Computed values

Compound, Space group, Case, Theory, Remark, Result, experimental value
Y3AlN, Pm-3m, -0.8% biaxial strain in the (111) plane, HSE, -, DOS near EF (about ±0.2 eV) 0.346 states/eV per atom; E_strained − E_unstrained 1.862 meV/atom; avg. in-plane stress (+ = tension) -1.760 GPa, -
MnRuCoAl, F-43m, -, PET-OMat-S (machine-learned potential), -, B0 212 GPa, -
TiW2Ga, P4/mmm, -, GGA-PBEsol, doubtful: the cell is unstable against strain in DFT, elastic stiffness c11 252.2 GPa; elastic stiffness c12 292.3 GPa; elastic stiffness c13 136.6 GPa; elastic stiffness c33 319.8 GPa; elastic stiffness c44 80.12 GPa, -
AlPt, C2/m, -, PET-OMAD-S (machine-learned potential), -, ΔHf -0.97 eV atom⁻¹, AlPt (P213): formation enthalpy -199.9 kJ/mol (quoted from the de Boer and Pretorius compilations)
MnMg4Se2Te3, Imm2, -, r²SCAN, not the ground state, net magnetization 0.50 μB/atom, -
MnPd2PtO6, Cmmm, -, HSE, -, ΔHf -0.73 eV atom⁻¹, -
InNaBr4, I-4, -, GGA-PBEsol, without LO-TO splitting, highest phonon wavenumber at q = 0 (without LO–TO splitting) 226 cm^-1, -
SnSb4Se7, P-3m1, -, rVV10, -, B0 41 GPa, -
wurtzite CdSe, -, at 2 GPa, r²SCAN, -, cell volume per atom 27.9 Å^3/atom, CdSe (P63mc) at ambient pressure: volume 28.05 Å³/atom (diffraction)
hexagonal Mg3BN3, -, -0.5% biaxial strain in the (11-20) plane, r²SCAN, -, computed bandgap 1.76 eV, -
Hf2Sb, I4/mmm, -, r²SCAN, -, cell volume per atom 21.7 Å^3/atom, -
ZnGaInO4, R3m, -2% biaxial strain in the (0001) plane, vdW-DF-C09, -, computed bandgap 1.19 eV, "unstrained ZnGaInO4 (R-3m): band gap 3.27 eV (powder, optical gap)"
ordered Sn0.5Ge0.5Pb2, P3m1, -, GGA-PBEsol, -, density ρ 7.661 g/cm^3; average nearest-neighbour interatomic distance 2.833 Å; lattice parameter along the a axis 4.689 Å; unit-cell edge length c 23.23 Å; mean Pb-site bond distance (CN = 4) 2.931 Å, -
Cd2BeTe3, P3m1, -1.2% biaxial strain in the (0001) plane, GGA-PBEsol, -, computed minimum direct band gap 0.987 eV, -
3C-AlN, -, -3% uniaxial strain along [110], GGA-PBEsol, -, εs 8.4, "AlN (F-43m): static permittivity 8.07 (film, from the ellipsometric dielectric function)"
BaB2ZrS3O3, P1, -, r²SCAN+D3(BJ), -, ε∞ (isotropic average) 4.546; directionally averaged long-wavelength refractive index 2.132, -
Ga2AlCd3Sb3Te3, Cm, -, r²SCANh, doubtful: it includes the strain energy of another functional's geometry, enthalpy of mixing ΔH_mix from the R3m end members CdAlSbTe and CdGaSbTe 0.166 meV/atom, -
AgYTe2, P-3m1, -, EV93, -, electron effective mass m* 0.53 mₑ, -
GaInSc2N4, Pm, -, GGA-PBEsol, -, cell volume per atom 13.7 Å^3/atom, -
SrCaO2, R-3m, -, AM05, -, B0 101 GPa, -
AlGaBiAs3, C2221, -, HSE, -, DOS near EF (about ±0.4 eV) 0.113 states/eV per atom, -
InLi5O4, P2/m, -, GGA-PBEsol, -, computed bandgap 3.27 eV, -
SnMg4SiO8, I-4, -, GGA-PBEsol, -, εs 9.9, -
ordered Mg0.8Zn0.2Se, R-3m, -, r²SCAN, -, ΔHf -1.27 eV atom⁻¹, -